Computed values

formula & space group & system & theory & result & experiment \\
\hline
ordered Ga0.8In0.2N & Immm & - & HSE06 hybrid DFT & calculated band gap E_g 1.68 eV & Ga0.8In0.2N (alloy, P63mc): band gap = 2.4 eV (film, 298 K, n-type, corrected for Fermi energy using interpolated electron mass, resonant Raman scattering) \\
Pt3Zn & Cmmm & - & r2SCAN meta-GGA & density 18.25 g cm⁻³; average distance from each atom to its closest neighbor 2.736 Å; a 5.605 Å; b lattice parameter 7.556 Å; lattice constant c 2.796 Å; ⟨d⟩ from the Zn site to its 12 NNs 2.757 Å & - \\
germanium & Cmcm & - & GLLB-SC & calculated E_g (direct) 0.449 eV & - \\
ordered Ti0.5Zr0.5SnBi & P4mm & - & PET-MAD-S 1.6 (machine-learned potential) & V/N 24.0 Å³/atom & - \\
Na3Sc2AlSb3H3 & R3 & - & r2SCAN meta-GGA & ΔH_f -0.45 eV per atom & - \\
Mn2AlB2 MAB phase & Cmmm & +3% biaxial strain in the (001) plane & BEEF-vdW & density of states N(E) averaged over approximately E_F ± 0.2 eV 0.527 states/eV per atom; spin polarization near the Fermi level 19.17 %; maximum local spin moment 0.524 μ_B; energy relative to the unstrained structure 25.04 meV atom⁻¹; average in-plane normal stress (+ tensile, − compressive) 13.74 GPa & unstrained Mn2AlB2 (Cmmm): ordered moment = 0.71 μB (for Mn, at 1.6 K, by neutron diffraction) \\
Sr2MgSb2 & Cmc21 & -1.6% uniaxial strain parallel to [001] & AM05 & calculated band gap E_g 0.70 eV & - \\
Sr5MgO6 & C2/m & (100) in-plane biaxial strain of +3%, no out-of-plane cell relaxation & DFT (PBEsol) & wavenumber of the lowest-lying optical phonon at the Brillouin zone centre (negative if imaginary) -133.0 cm^-1; average high-frequency dielectric constant 3.888; n_∞ (orientational average) 1.972 & - \\
YIrAl2 & Cmcm & - & HSE06 hybrid DFT & V/N 19.0 Å³/atom & - \\
NiPt5Cu4Ga2 & C2/m & - & r2SCAN meta-GGA & wavenumber of the lowest-lying optical phonon at the Brillouin zone centre (negative if imaginary) 37.45 cm^-1 & - \\
rutile titanium dioxide & P42/mnm & - & vdW-DF-cx & ΔE vs. anatase -13.88 meV atom⁻¹ & - \\
Cs2PdH4 & P42/mnm & - & r2SCAN+D3(BJ)-ATM & V/N 23.9 Å³/atom & - \\
Ca4YScSe6 & C2/m & - & MACE-MPA-0 (machine-learned potential) & wavenumber of the lowest-lying optical phonon at the Brillouin zone centre (negative if imaginary) 82.25 cm^-1 & - \\
LaRuCuB2 & I-4m2 & - & mBEEF & density of states N(E) averaged over approximately E_F ± 0.2 eV 0.400 states/eV per atom & - \\
Rb2BaThS4 & P2/m & - & r2SCAN meta-GGA & calculated band gap E_g 2.70 eV & - \\
Ta2Se & P4/nmm & - & DFT (PBEsol) & density of states N(E) averaged over approximately E_F ± 0.2 eV 0.672 states/eV per atom & - \\